Experimentally, ZnO (P63mc) has a shear modulus of 45 GPa (hexagonal, 293 K, polycrystal average from single-crystal data), a Young's modulus of 123.5 GPa (bulk reference value, conventional grain size), a Poisson's ratio of 0.36 (polycrystal, 298 K), a C11 of 209.7 GPa (single crystal), a C12 of 121.1 GPa (single crystal, 300 K) and a C13 of 106.1 GPa (hexagonal). We ran PBEsol on the zinc oxide ZnO and found that its isotropic shear modulus is 40.7 GPa, its isotropic Young's modulus is 112 GPa, its isotropic Poisson's ratio is 0.372, its elastic constant C11 is 203 GPa, its elastic constant C12 is 124 GPa and its elastic constant C13 is 110 GPa.